First-principles data

Task: estimate the PET-MAD-S 1.6 (machine-learned potential) result for FrLi3S2 (space group P-3m1) (biaxial ε∥ = +1%, (10-10) plane).
Answer: volume 33.8 Å³ per atom

Q: What does DFT (PBEsol) give for Sr2NiCuSb2 (space group P-6m2)?
A: The elastic constant C33 is 73.77 GPa, the elastic constant C44 is 31.13 GPa, the Drude plasma energy (mean over directions) is 3.193 eV, the Drude plasma energy (in the basal plane) is 3.881 eV, the resistivity times mean free path, ρλ (mean over directions) is 26.34 10⁻¹⁶ Ω m² and the resistivity times mean free path, ρλ (in the basal plane) is 18.71 10⁻¹⁶ Ω m².

Q: What does r2SCAN meta-GGA give for Cu2Ag2In (space group Cm)?
A: The density of states within about 0.4 eV of the Fermi level is 0.268 states/eV per atom, the highest zone-centre vibration of the computed cell is 180.7 cm⁻¹ and the energy of mixing from Ag4In and Cu4In in the I4/m structure is 65.92 meV/atom.

Task: estimate the LDA+U result for NiC2N2S2 (space group C2/m).
Answer: net magnetic moment 0.29 μB per atom

Task: estimate the DFT (PBEsol) result for ordered Ga0.2Al0.8P (space group I-4m2).
Answer: volume 20.4 Å³ per atom

Task: estimate the r2SCAN meta-GGA result for ordered Ag2Si0.5Ge0.5O3 (space group Cm).
Answer: mean distance from the O site to its first shell of neighbours 1.987 Å

Q: What does DFT (PBEsol) give for Ti2HfNbRu4 (space group P4/mmm)?
A: The density of states within about 0.2 eV of the Fermi level is 0.543 states/eV per atom, the shear modulus (Hill average) is 99.54 GPa, the Young's modulus (Hill average) is 261.3 GPa, the elastic constant C11 is 360.9 GPa, the elastic constant C12 is 188.5 GPa and the elastic constant C13 is 149.3 GPa.

Task: estimate the r2SCAN meta-GGA result for FeCo4Mn (space group P3m1).
Answer: density 8.342 g/cm³, mean distance to the nearest neighbour 2.489 Å, lattice constant a 2.527 Å, lattice constant c 12.47 Å and mean distance from the Mn site to its 12 nearest neighbours 2.562 Å

Task: estimate the DFT (PBEsol) result for BaTaNO2 (space group P4mm).
Answer: bulk modulus 150 GPa

Q: What does HSE06+D3(BJ) give for HfZrTiTe6 (space group P312)?
A: The formation energy is -0.94 eV per atom.

Task: estimate the optB88-vdW result for HfSc2Mn3Ge3 (space group Amm2) (remark: doubtful: it includes the strain energy of another functional's geometry).
Answer: formation energy -0.50 eV per atom

Task: estimate the r2SCAN meta-GGA result for Ir2InSn (space group P4/mmm).
Answer: volume 16.9 Å³ per atom

Task: estimate the DFT-LDA result for AuSn (space group R-3m) (remark: doubtful: it includes the strain energy of another functional's geometry).
Answer: energy relative to the P63/mmc structure 61.42 meV/atom

Task: estimate the HSE06 hybrid DFT result for MgCdZnS3 (space group R3m).
Answer: lattice constant a 4.001 Å, lattice constant c 29.46 Å, density 3.638 g/cm³ and mean distance to the nearest neighbour 2.418 Å

Task: estimate the SevenNet-l3i5 (machine-learned potential) result for MgCaO2 (space group R-3m) (biaxial ε∥ = -1.6%, (0001) plane).
Answer: energy relative to the unstrained cell 4.867 meV/atom and mean in-plane stress, positive in tension -4.226 GPa

Task: estimate the HSEsol result for Mn2Co4In5Ga (space group I4/mmm).
Answer: computed band gap 0.00 eV

Q: What does DFT (PBEsol) give for antiperovskite Mn3PtN (space group Pm-3m) (remark: not the ground state; without LO-TO splitting)?
A: The highest zone-center phonon frequency is 556 cm⁻¹.

Q: What does DFT (PBEsol) give for Ba2SrO3 (space group Immm)?
A: The formation energy is -2.69 eV per atom.

Q: What does SevenNet-l3i5 (machine-learned potential) give for AgBiOTe (space group P4/nmm) (+1.5% [001]/[110] shear strain)?
A: The energy relative to the unstrained cell is 0.225 meV/atom and the shear stress is 0.217 GPa.

Task: estimate the DD-r²SCANH result for zircon-type LuVO4 (uniaxially strained by -1.2% along [001]).
Answer: computed band gap 5.50 eV
Experimentally, unstrained LuVO4 (I41/amd) has a band gap of 3.79 eV (normal-incidence reflectance maximum).

Q: What does HSE06 hybrid DFT give for PdPbF6 (space group R-3) ((0001)-plane biaxial strain: +2%, cell clamped out of plane) (remark: doubtful: it relaxed to a cell whose proportions differ from the given one's by over 8%)?
A: The lowest optical phonon at the zone centre (negative if imaginary) is 47.46 cm⁻¹.

Task: estimate the LMBJ result for NaMnCl3 (space group R-3).
Answer: largest spin moment on one atom 4.505 μB

Task: estimate the DFT (PBEsol) result for Ga2Al3N3P2 (space group R3m) (remark: without LO-TO splitting).
Answer: highest zone-center phonon frequency 690 cm⁻¹

Q: What does HSE06 hybrid DFT give for Ta2C (space group P-31m)?
A: The density of states within about 0.2 eV of the Fermi level is 0.273 states/eV per atom.